Calculated properties

crystal & symmetry & system & theory & remark & V/N [Å3/atom] & measured \\
\hline
Sc3Al2N5 & R-3m & -1.5% biaxial strain in the (0001) plane & PET-OMat-S (machine-learned potential) & - & 10.0 & - \\
tetragonal BaFe₂As₂ & - & -1% biaxial strain in the (001) plane & PBE & doubtful & 19.6 & unstrained BaFe2As2 (I4/mmm): volume = 20.43 Å³/atom (293 K, diffraction) \\
Ba₃HfTi₂O₉ & No. 8 & -2.25% biaxial strain in the (001) plane & MACE-MPA-0 (machine-learned potential) & - & 13.3 & - \\
WRe7 & Pmmm & +1.5% uniaxial strain along [100] & EAM (force field) & - & 15.0 & - \\